Calculated properties

| Compound | Space group | System | Functional | Remark | εs | measured |
|---|---|---|---|---|---|---|
| MgAgAs-type TiPtGe | - | - | DFT-PBE | - | 24.9 | - |
| rhombohedral Mg1 N2 Si1 | R3m, rhombohedral | +3% biaxial strain in the (0001) plane, other dimensions held | DFT-PBE | doubtful | 10.8 | unstrained Mg1 N2 Si1 (Pna21): static permittivity 9.5 (powder) |
| trigonal Ca1 Mg2 Sb2 | P-3m1, trigonal | -0.75% biaxial strain in the (0001) plane | DFT-PBEsol | - | 16.6 | - |
| InGa3Al2P6 | P-4m2 | -1% biaxial strain in the (110) plane | DFT-PBEsol | doubtful | 12.2 | - |
| orthorhombic Al2 As1 B1 P2 | Imm2, orthorhombic | - | DFT-PBEsol | - | 11.4 | - |
| AlSb | F-43m | - | DFT-PBEsol | - | 13.3 | static permittivity 11 (300 K) |
| rhombohedral Br1 Cl1 Li1 Na1 | R3m, rhombohedral | -0.75% uniaxial strain along [0001] | DFT-PBE | - | 12.3 | - |
| 4H-ZnS | P63mc | +0.75% biaxial strain in the (0001) plane | DFT-PBEsol | - | 9.1 | unstrained ZnS (F-43m): static permittivity 8 (polycrystal, hot-pressed, at 8.5-12 GHz) |
| zinc-blende BeS | F-43m | -3% uniaxial strain along [001], other dimensions held | DFT-PBE | - | 7.2 | - |
| wurtzite GaN | P63mc | -1.5% biaxial strain in the (0001) plane | DFT-PBEsol | - | 10.1 | unstrained GaN (P63mc): static permittivity 8.9 (300 K) |
| Zn2SSe | P-4m2 | +1% biaxial strain in the (001) plane | DFT-PBE | - | 10.2 | - |
| trigonal Ca2 F6 Sr1 | P-3m1, trigonal | -3.6% biaxial strain in the (0001) plane, other dimensions held | DFT-PBEsol | - | 6.7 | - |